Within revPBE+D3, rock salt VO is found to have a V/N of 9.1 Å^3/atom. As measured, VO (Fm-3m) has a volume of 8.57 Å³/atom (diffraction).